Simulation summary

| Crystal | Symmetry | System | Method | Remark | Result | experiment |
|---|---|---|---|---|---|---|
| Li3AgCl3Br | I4mm | - | PBE+D3(BJ) | - | calculated smallest valence-to-conduction band gap at the same k-point 3.234 eV | - |
| PtAl$_{4}$ | #68 | - | r²SCAN | - | theoretical density 5.752 g cm⁻³; average nearest-neighbor distance ⟨d$_{NN}$⟩ 2.533 angstrom; unit-cell parameter a 5.477 angstrom; unit-cell parameter b 11.60 angstrom; c lattice constant 5.507 angstrom; mean Al-site bond distance (CN = 4) 2.648 angstrom | - |
| chalcopyrite AgGaS$_{2}$ | #122 | (001)-plane biaxial strain: -1% | LDA | - | mean atomic volume 20 Å^3/atom | unstrained AgGaS2 (I-42d): volume 21.15 Å³/atom (diffraction) |
| GeSSe | - | atomically thin sheet, at the lattice parameters of HfSSe | GGA-PBEsol | doubtful | CBM depth below vacuum 6.2 eV | - |
| cubic perovskite BaMoO3 | Pm-3m | +1% biaxial strain in the (110) plane | GGA-PBEsol | - | mean atomic volume 13 Å^3/atom | - |
| AlB2-type MgB$_{2}$ | - | +4.5% uniaxial strain parallel to [1-100] | GGA-PBE | - | wavenumber of the lowest-lying optical phonon at the Brillouin zone centre (negative if imaginary) 306.7 cm⁻¹ | - |
| Ba3ZrSn2O9 | P-3m1 | - | GGA-PBEsol | - | m$_{e}$* 0.31 m0 | - |
| Cd$_{3}$Ga$_{2}$O$_{6}$ | #160 | - | GGA-PBEsol | - | mean atomic volume 13 Å^3/atom | - |